DFT results

| Formula | Symmetry | System | Functional | Remark | Computed band gap [eV] | observed |
|---|---|---|---|---|---|---|
| Zn₂HgS₂Se (11-20) | P3m1 | t_film = 4.0 Å | r2SCAN | - | 2.32 | - |
| LaScO3 | R3c | - | HSE06 | - | 5.99 | LaScO3 (Pnma): band gap = 6.0 eV (onset of optical conductivity) |
| α-LiN₃ (010) | - | t_film = 9.9 Å | PBEsol | - | 3.81 | - |
| FeTi₄ (101) | I4/m | t_film = 11.0 Å | r2SCAN | - | 0.00 | - |
| Ca₂SrTe₃ | P-3m1 | - | GAM | - | 1.63 | - |
| Pt₄V | I4/m | - | HSE06 | - | 0.00 | - |
| AlIrTcTa (110) | F-43m | t_film = 13.1 Å | PBEsol | - | 0.00 | - |
| PdLaGeP (100) | P4/nmm | t_film = 10.4 Å | PBEsol | - | 0.00 | - |
| PtTi₂Si₂ (100) | P4/mbm | t_film = 9.3 Å | r2SCAN+SOC | - | 0.00 | - |
| TiCu2 | Cmcm | (010) surface, 6.8 Å film | PBEsol | - | 0.00 | - |
| Pb₃Ca₅ (10-11) | P6₃/mcm | t_film = 13.0 Å | HSE12s | - | 0.00 | - |
| PtPdGe (10-10) | P6₃mc | t_film = 3.5 Å | HSE06 | - | 0.00 | - |
| Cu₄Ni₂Sc (101) | I4/mmm | t_film = 3.7 Å | HSE06 | - | 0.00 | - |
| CdS (101) | P4₂/mnm | t_film = 10.7 Å | HISS | - | 3.03 | bulk CdS (P63mc): band gap = 2.4 eV (295 K) |
| VSr₂N₃ | C2/c | - | LDA | - | 1.52 | - |
| AgP2VS6 | P2/c | - | r2SCAN+D3(BJ) | not the ground state | 0.00 | - |
| Sn₂CuLa₈ | P-1 | - | HSE03 | - | 0.00 | - |
| PtCuAl | F-43m | (110) surface, 6.1 Å film | vdW-DF-cx | - | 0.00 | - |
| InNbTaC (11-20) | P-6m2 | t_film = 4.7 Å | HSE06 | - | 0.00 | - |
| TlHCl₂ | P2₁/m | - | rVV10 | - | 3.27 | - |
| Nb₅TaB₈ | C2 | - | HSE06 | - | 0.00 | - |
| AlFe₂Cr | P4/mmm | - | r2SCAN+SOC | - | 0.00 | - |
| In2AsSb | C2/m | (010) surface, 10.1 Å film | HSE06 | - | 0.00 | InAs0.50Sb0.50 (alloy, zinc blende, F-43m): band gap = 0.11 eV (film, 5 K, magneto-infrared transmission) |
| Sn₃Au₃CuIn₂ (11-20) | P3m1 | t_film = 9.2 Å | N12 | - | 0.00 | - |